Computed values

Task: estimate the DFT-r2SCAN result for cubic Hf1 Pb1 Pd1 (F4̄3m, cubic).
Answer: calculated smallest direct gap 1.491 eV

Task: estimate the DFT (LDA) result for trigonal Al1 B1 P2 (P3m1, trigonal) (+1.5% uniaxial strain along [1-100]).
Answer: volume 15.6 Å³/atom

Q: What does PET-MAD-S 1.6 (machine-learned potential) give for tetragonal Mg3 S2 Se1 (I4̄m2, tetragonal)?
A: The mean lattice thermal conductivity at 300 K is 18.42 W/(m K), the lattice thermal conductivity across the c axis at 300 K is 21.20 W/(m K) and the mean lattice thermal conductivity at 300 K with a single isotope of each element is 19.59 W/(m K).

In experiments on unstrained GeTe (R3m), the optical gap is 0.5 eV.
Task: estimate the DFT-PBEsol result for α-GeTe (R3m) (-3% uniaxial strain along [1-100]).
Answer: calculated band gap 0.00 eV

Q: What does DFT-PBEsol give for orthorhombic ordered Sc₀.₅Al₀.₅YN₂ (Cmmm, orthorhombic) (on the lattice of ScIn2AlN4) (remark: without LO-TO splitting)?
A: The highest zone-center phonon is 757 cm-1.

In experiments on unstrained Al0.5Ga0.5As (alloy, F-43m), the thermal conductivity is 11 W/(m K) (alloy).
Task: estimate the PET-OMAD-S (machine-learned potential) result for GaAlAs2 (P3m1) (+1.2% uniaxial strain along [0001]).
Answer: mean lattice thermal conductivity at 300 K 29.33 W/(m K), lattice thermal conductivity across the c axis at 300 K 31.36 W/(m K), lattice thermal conductivity along the c axis at 300 K 25.26 W/(m K) and mean lattice thermal conductivity at 300 K with a single isotope of each element 29.73 W/(m K)

Q: What does SevenNet-0 (machine-learned potential) give for hexagonal C1 P1 Ta1 V1 (P6̄m2, hexagonal) (remark: without LO-TO splitting)?
A: The highest zone-center phonon is 549 cm-1.

Task: estimate the DFT-PBE result for rock-salt titanium monocarbide (Fm3̄m, cubic).
Answer: density of states within about 0.4 eV of the Fermi level 0.162 states/eV per atom

Measurements on GeSe (orthorhombic) find a band gap of 1.2 eV (approximate value).
Task: estimate the GW (G0W0 from PBE) result for rhombohedral germanium monoselenide (remark: doubtful: the step to a band edge, which was taken from another method's bands, may not hold here).
Answer: calculated band gap 0.25 eV

In the lab, Na2O (Fm-3m) at ambient pressure shows a bulk modulus of 55.6 GPa (synchrotron powder X-ray diffraction in a diamond anvil cell).
Task: estimate the DFT-PBEsol result for cubic disodium oxide (Fm3̄m, cubic) (at 5 GPa).
Answer: bulk modulus 70 GPa

Task: estimate the PBE+D4 result for zinc-blende boron phosphide (F4̄3m, cubic) (at 4 GPa).
Answer: hole mass (harmonic mean over directions) 0.284 m_e

Task: estimate the rVV10 result for half-Heusler titanium cobalt antimonide (+1.2% biaxial strain in the (001) plane).
Answer: calculated smallest direct gap 1.615 eV